Ti2FeIn in No. 123
functional: HSE06
calculated energy gap: 0.00 eV

FePd2Zn in P4/mmm, (110) surface, 3.9 Å film
functional: HSE12s
calculated energy gap: 0.00 eV

NaAsS2 (100) in No. 15, 13.2 Å film
functional: HSE03
calculated energy gap: 2.05 eV
experiment: bulk NaAsS2 (P21/c): band gap = 2.23 eV

TiVInC in No. 186
functional: r²SCAN+rVV10
calculated energy gap: 0.00 eV